Computed values

Within r²SCAN, Nb₂GeC MAX phase is found to have a magnetization M of 0.00 μB per atom.
Within r2SCAN+U, FeCrO₄ (I4₁md, no. 109) is found to have a magnetization M of 1.00 μB per atom.
Zr₃Nb₂Si₃C (P6₃/mcm, no. 193) was studied in r²SCAN, where its V/N equals 16.1 Å³ per atom.
La₂SeS₂ (Pnma, no. 62) was studied in HSE06, where its E_form equals -2.38 eV per atom.
Within r2SCAN+U, Cs₂CrCl₆ (I4/mmm, no. 139) (remark: the magnetic order is undecided) is found to have a largest local moment of 2.04 μB, a μ0M of 0.00 T and an energy by which FM order is favored over the best competing order of 0.0 meV per magnetic atom.
Within r²SCAN, pyrochlore Lu₂Ti₂O₇ (Fd3̄m, no. 227) is found to have a V/N of 11.4 Å³ per atom.
Within HSEsol, K₂CdSiS₄ (I4̄2m, no. 121) is found to have a calculated smallest direct band-gap energy Eg,dir of 4.22 eV, a D_calc of 3.07 g/cm3 and a signed distance to the hull of all other phases (positive above) of 28 meV atom⁻¹.
Ba₂Sr(O₂)₃ (Immm, no. 71) was studied in HSE06, where its E_form equals -1.90 eV per atom.
Within r²SCAN, Na2C3O7 (C2) is found to have a calculated smallest direct band-gap energy Eg,dir of 5.48 eV.
Hg₃Al₂Br₈ (P1̄, no. 2) was studied in r2SCAN+D4, where its E_form equals -0.94 eV per atom.
Sc₃CNCl₂ (P3m1, no. 156) was studied in r2SCAN+rVV10, where its E_form equals -1.88 eV per atom.
LiAuO₂ (I4₁22, no. 98) was studied in PBE, where its V/N equals 12.2 Å³ per atom.
Within r²SCAN, GdClF2 (Cmcm) is found to have a calculated smallest direct band-gap energy Eg,dir of 4.11 eV.
Within HSE06, RbBa₂Br₅ (I4/mcm, no. 140) is found to have a calculated band gap Eg of 5.25 eV.
Within r²SCAN, CaCu5-type GdFe₅ is found to have a calculated band gap Eg of 0.00 eV.
Ag₂ScVS₄ (C2/m, no. 12) was studied in r²SCAN, where its D_calc equals 4.31 g/cm3, its signed distance to the hull of all other phases (positive above) equals 38 meV atom⁻¹ and its atomisation energy per atom equals 4.37 eV per atom.
Ba₄Ag₃Ge₂₀ (Pm3̄n, no. 223) was studied in r²SCAN, where its V/N equals 23.9 Å³ per atom. Experiment gives it a volume of 23.59 Å³/atom (diffraction).
Within r²SCAN, La₃HfGe₂As₃ (P6₃/mcm, no. 193) is found to have a V/N of 24.2 Å³ per atom.
Within r2SCAN+rVV10, Cs₂RbCaCl₅ (I4/mcm, no. 140) is found to have a calculated band gap Eg of 4.83 eV.
Ac₂NiCoO₆ (C2/m, no. 12) was studied in r2SCAN+U, where its V/N equals 12.0 Å³ per atom.
Within r²SCAN, ZrMnP (P-62m) is found to have an E_form of -1.07 eV per atom.
Within r2SCAN+U, YbCrTeO₆ (P4̄2₁m, no. 113) is found to have an E_form of -2.21 eV per atom.
Within r²SCAN, Cs₂NbSbO₆ (C2/m, no. 12) is found to have a magnetization M of 0.00 μB per atom.
Within PBE, LaNi₂Sn₂ (P2₁/m, no. 11) is found to have a shear modulus of 26.6 GPa and an E of 73 GPa.